DFT results

CsCl-type CsI in Pm-3m, cubic | PBE0@PBE | calculated smallest direct gap 5.460 eV [observed: band gap = 6.4 eV (host lattice of activated phosphor)]
SnZnO2 in P4mm, tetragonal | PBE+D3(BJ) | volume 16.7 Å³ per atom
Mo3WTe8 in Pmm2, orthorhombic, -1% uniaxial deformation along [001] | HSE06@PBE | calculated smallest direct gap 1.278 eV
NbB2 in P6/mmm, on the lattice of ZrB2 | r²SCAN | mean distance to the nearest neighbour 2.069 Å | mean distance from the Nb site to its 12 nearest neighbours 2.549 Å
SiSe2 in P-3m1, trigonal | PBE+D3(BJ) | volume 20.9 Å³ per atom [observed: SiSe2 (Ibam): volume = 28.28 Å³/atom (diffraction)]
Ni2Rh in P-3m1, trigonal | PBE | formation energy 0.05 eV per atom
Co3NiCu2 in Cm, +2% uniaxial strain along [010] | PBE | longest distance from Co to its first shell of neighbours 2.591 Å | mean transverse strain -0.613 %
Ag3LiBr4 in C2/m, monoclinic | MACE-MPA-0 (machine-learned potential) | volume 24.3 Å³ per atom